Formula & Symmetry & Case & Method & Remark & Highest-frequency Γ mode without LO–TO splitting [cm⁻¹] & experiment \\
\hline
YSn2N3 & P-3m1, #164 & - & DFT (PBEsol) & without LO-TO splitting & 500 & - \\
Cs2LiAlCl6 & Fm-3m & - & DFT (PBEsol) & without LO-TO splitting & 336 & - \\
CsK2BiO4 & I-42m, #121 & at a pressure of 5 GPa & r2SCAN meta-GGA & without LO-TO splitting & 655 & - \\
NiPtSn2 & P-3m1, #164 & - & HSEsol & without LO-TO splitting & 254 & - \\
15R-ZnS & R3m & +1.6% biaxial strain in the (0001) plane, other dimensions held & r2SCAN meta-GGA & without LO-TO splitting & 330 & unstrained ZnS (F-43m): highest zone-centre phonon 278 cm⁻¹ (at 16 K, by Raman scattering) \\
ZB gallium monoarsenide & - & +3.6% strain along [111], no Poisson relaxation & Tersoff (force field) & without LO-TO splitting & 334 & unstrained GaAs (F-43m): highest zone-centre phonon 269 cm⁻¹ (far-infrared ellipsometry) \\
ordered ZnSe0.125Te0.875 & P3m1, #156 & -1% (10-10) biaxial strain & r2SCAN meta-GGA & without LO-TO splitting & 227 & - \\
Ta2Pd & I4/mcm & - & PET-OMat-S (machine-learned potential) & without LO-TO splitting & 313 & - \\
cubic antiperovskite Ca3GeO & Pm-3m & +0.75% uniaxial strain along [001] & PET-OMat-S (machine-learned potential) & without LO-TO splitting & 327 & - \\
Zn2GeSiSbP3 & P1 & - & PET-MAD-S 1.6 (machine-learned potential) & without LO-TO splitting & 440 & - \\
Pb3Sn3SeS5 & Cm, #8 & (100) plane strained biaxially by +1.5%, remaining dimensions unchanged & HSE06 hybrid DFT & without LO-TO splitting & 238 & - \\
LaInF6 & Fm-3m, #225 & +2% (001) biaxial strain & r2SCAN meta-GGA & without LO-TO splitting & 561 & - \\
full-Heusler ZrRu2Sn & - & - & HISS & without LO-TO splitting & 235 & - \\
ordered Cd0.25Zn0.75Te & Pm, #6 & - & r2SCAN meta-GGA & without LO-TO splitting & 182 & - \\
Sr2Co3Ge & R-3m & - & HSE06 hybrid DFT & doubtful: the cell isn't fully relaxed; without LO-TO splitting & 156 & - \\
PbSb2O6 (lead metaantimonate) & C2/m, #12 & - & vdW-DF2 & without LO-TO splitting & 676 & - \\
HgAuBi2As2 & Pm, #6 & - & DFT (PBEsol) & without LO-TO splitting & 148 & - \\
TiAu3 & Pm-3m, #221 & - & r2SCAN meta-GGA & without LO-TO splitting & 174 & - \\
Nb3Hg & Pm-3n, #223 & - & HSE06 hybrid DFT & without LO-TO splitting & 189 & - \\
Lu3CuO6 & P-1, #2 & - & N12 & without LO-TO splitting & 645 & - \\
MgCd2ZnSe4 & R3m & - & DFT (PBEsol) & without LO-TO splitting & 299 & - \\
Bi4As2S3 & P-3m1 & - & HSE06+D3 & without LO-TO splitting & 253 & - \\
Hf3ZrGe4Sb4 & I4mm, #107 & - & PET-OMat-S (machine-learned potential) & without LO-TO splitting & 208 & - \\
Ba2InPO6 & Fm-3m, #225 & +2.25% (001) biaxial strain & HSE06 hybrid DFT & without LO-TO splitting & 751 & - \\
Ir5Pt3 & P4/mmm & at 2.5 GPa & PET-MAD-S 1.6 (machine-learned potential) & without LO-TO splitting & 205 & - \\
B2 RhGa & Pm-3m, #221 & - & r2SCAN meta-GGA & without LO-TO splitting & 190 & - \\
Ag3TiF7 & R3m, #160 & -1% [11-20] uniaxial strain & r2SCAN meta-GGA & without LO-TO splitting & 548 & - \\
Na3Li3TePo2 & Imm2, #44 & +1.5% [001] uniaxial strain & r2SCAN meta-GGA & without LO-TO splitting & 256 & - \\
TiOsCoGa & F-43m, #216 & - & HSE06 hybrid DFT & without LO-TO splitting & 282 & - \\
Ti3N & Cmmm, #65 & - & HSE06 hybrid DFT & without LO-TO splitting & 708 & - \\
La6MnZnN2 & I4/mmm, #139 & +1.2% (110) biaxial strain & MACE-MPA-0 (machine-learned potential) & without LO-TO splitting & 262 & - \\
Ti4ZnC2S & P-6m2, #187 & - & SevenNet-0 (machine-learned potential) & without LO-TO splitting & 509 & - \\